| Crystal | Space group | Case | expt. | Method | Remark | Result |
|---|---|---|---|---|---|---|
| ordered SnZr0.5Ti0.5O3 | #25 | +1% uniaxial strain along [001] | - | LDA | doubtful | hole mass (harmonic mean over directions) 0.538 m_e |
| ordered In0.5Al0.5P0.5Sb0.5 | #156 | - | - | PET-OMAD-S (machine-learned potential) | without LO-TO splitting | top optical phonon 399 cm-1 |
| Mg2TiSiO6 | #146 | - | - | SevenNet-0+D3(BJ) (machine-learned potential) | - | elastic constant C44 79.19 GPa; Poisson's ratio (Hill average) 0.284; longitudinal speed of sound in a polycrystal 8.745 km/s; transverse speed of sound in a polycrystal 4.802 km/s; elastic Debye temperature 751.4 K |
| ordered Ta1.5Nb1.5Sb | #25 | - | - | WC | doubtful: it includes the strain energy of another functional's geometry | energy of formation -0.19 eV/atom |
| AlSb | #216 | - | electronic permittivity 10.24 | r2SCAN | - | mean electronic relative permittivity 10.21 |
| AlCu | #166 | - | - | EAM (force field) | - | energy relative to the P-1 structure -35.86 meV/atom |
| alpha-Li2O | - | -1.6% biaxial strain in the (111) plane | unstrained Li2O (Fm-3m): volume 8.22 Å³/atom (diffraction) | PBEsol | - | volume 7.8 Å³/atom |
| 2H-WSSe | - | - | WSSe (alloy, P63/mmc): optical gap 1.77 eV (1 layer, micro-photoluminescence peak) | LDA | - | calculated smallest direct gap 1.772 eV |
| ordered NbSe0.5Te1.5 | - | 2D slab, +0.8% uniaxial strain along a shortest lattice vector | - | LDA | - | density of states within about 0.2 eV of the Fermi level 0.906 states/eV per atom |
| Al4NbC4 | #164 | - | - | SevenNet-0 (machine-learned potential) | - | shear modulus (Hill average) 86.89 GPa; Young's modulus (Hill average) 224.1 GPa; elastic constant C11 309.5 GPa; elastic constant C12 156.2 GPa; elastic constant C13 89.78 GPa; elastic constant C33 310.5 GPa |
| VTaO4 | #65 | - | - | r2SCAN | doubtful: it includes the strain energy of another functional's geometry | energy of formation -2.88 eV/atom |
| PbSi5C3Ge3 | P3m1 | - | - | SevenNet-0 (machine-learned potential) | doubtful: it relaxed to a cell whose proportions differ from the given one's by over 8% | elastic constant C44 29.55 GPa |
| rock-salt AgCl | Fm-3m | +1.5% uniaxial strain along [110], other dimensions held | - | rSCAN | doubtful | hole mass (harmonic mean over directions) 0.690 m_e |
| NbZr2O6 | #164 | - | - | PBE | - | lattice constant a 3.593 Å; lattice constant c 8.798 Å; density 6.271 g/cm³; mean distance to the nearest neighbour 2.183 Å; shortest distance from Zr to its first shell of neighbours 2.206 Å; longest distance from Zr to its first shell of neighbours 2.234 Å |
| MgHfO3 | #99 | - | - | PBE | doubtful | hole mass (harmonic mean over directions) 1.800 m_e |
| Y2GeSiO7 | #8 | +1% uniaxial strain along [001] | - | PBEsol | - | volume 13.5 Å³/atom |